Computed values

1. BaGa$_{2}$H$_{6}$ (R3m): GAM (remark: doubtful: it includes the strain energy of another functional's geometry) E$_{form}$ 0.0 eV atom⁻¹
2. Al$_{2}$Si (P4/nmm): PBEsol V/N 16 Å^3/atom
3. La$_{3}$ScO (Pm$\bar{3}$m): PBEsol intraband plasma frequency ω$_{p}$ (isotropic average) 4.232 eV, orientationally averaged ρλ figure of merit 12.97 10⁻¹⁶ Ω m², ν$_{H}$ 0.271, longitudinal wave speed c$_{L}$ in a polycrystal 4.140 km s⁻¹, isotropic aggregate V$_{S}$ 2.322 km s⁻¹, θ$_{D}$ from the mean sound velocity 261.3 K
4. VS$_{2}$ (R$\bar{3}$m), biaxially strained by +1.6% in the (0001) plane: r2SCAN+D3(BJ) (remark: without LO-TO splitting) ω$_{max}$(Γ) 409 cm⁻¹; vs lab value: unstrained VS2 (P-3m1): highest zone-centre phonon = 390 cm⁻¹ (powder, 5 K, far-infrared absorption in a CsI pellet)
5. Mg$_{2}$Zn$_{3}$Se$_{2}$Te$_{3}$ (R3m): PBEsol (remark: without LO-TO splitting) ω$_{max}$(Γ) 298 cm⁻¹
6. In$_{4}$BiSb$_{3}$ (I4mm), at 2 GPa: r2SCAN length of lattice vector a 6.784 Å, c-axis lattice parameter 9.921 Å, density 7.516 g cm⁻³, mean NN distance 2.981 Å, distance from antimony to the closest atom in its first coordination shell 2.971 Å, maximum first-shell bond length around antimony 2.978 Å
7. TiP$_{2}$O$_{6}$F$_{2}$ (P$\bar{3}$): r2SCAN+D3(BJ) (remark: doubtful: two programs disagree under rVV10) hole effective mass (harmonic mean over directions) 3.664 m₀
8. GeVTe$_{3}$ (R$\bar{3}$): PBEsol+DMFT largest screened d-shell local moment in the paramagnetic phase 2.725 μB, largest instantaneous d-shell magnetic moment 3.032 μB
9. HgN$_{2}$ (C2/m): HSE06 computed E$_{gap}$ 1.0 eV
10. Sc$_{2}$RuPt (P4/mmm), biaxially strained by +3% in the (100) plane: PBEsol (remark: doubtful) density of states within about 0.2 eV of the Fermi energy 0.250 states/eV per atom, average Fermi velocity 4.970 10⁵ m/s
11. Pb3SnS3Se (R3m): PBEsol E$_{form}$ -0.5 eV atom⁻¹
12. CdAlGaSe$_{3}$Te (P1): r2SCAN static k value 9
13. Ag$_{2}$In$_{2}$Se$_{3}$S (Pm), +1% axial strain in the [010] direction: r2SCAN (remark: without LO-TO splitting) ω$_{max}$(Γ) 341 cm⁻¹
14. Pb2Sn2HgS5 (Cm), +0.75% biaxial strain in the (010) plane: HSE06 computed E$_{gap}$ 1.1 eV
15. Mg2Zn3Se5 (I4/mmm): PBEsol bulk modulus 74 GPa
16. ZrGeO$_{4}$ (I4$_{1}$/amd), +1% biaxial strain in (001), no Poisson relaxation: optPBE-vdW E(ε) − E(0) 2.616 meV/atom, mean in-plane normal stress in the tension-positive convention 3.806 GPa
17. rock-salt HfN: vdW-DF3-opt2 density of states within about 0.2 eV of the Fermi energy 0.306 states/eV per atom, average Fermi velocity 10.86 10⁵ m/s
18. L-Mg$_{2}$NF: DSH computed lowest direct bandgap 4.717 eV
19. rhombohedral LaGaO$_{3}$, -3% axial strain in the [0001] direction: HSE06 computed E$_{gap}$ 5.5 eV; vs lab value: unstrained LaGaO3 (orthorhombic perovskite, Pnma): band gap = 4.4 eV
20. Pt$_{3}$Pd$_{3}$Ag$_{3}$CdIn$_{2}$ (Cmm2): PET-OMat-S (machine-learned potential) bulk modulus 131 GPa
21. YPd (Cmcm), -1.2% axial strain in the [010] direction: HSE03 density of states within about 0.2 eV of the Fermi energy 0.575 states/eV per atom, average Fermi velocity 5.258 10⁵ m/s, E(ε) − E(0) 0.816 meV/atom, stress along the uniaxial loading direction (positive for tension) -0.954 GPa
22. Ni$_{4}$Au (R$\bar{3}$m): r2SCAN V/N 12 Å^3/atom
23. NaAlTe2 (P-4m2): r2SCAN average electron effective mass 0.21 m₀
24. WCo$_{4}$Al$_{3}$ (I4/mmm): WC density of states within about 0.2 eV of the Fermi energy 0.530 states/eV per atom, spin polarisation of the electronic states near the Fermi level 15.04 %, maximum site-projected spin moment 0.685 μB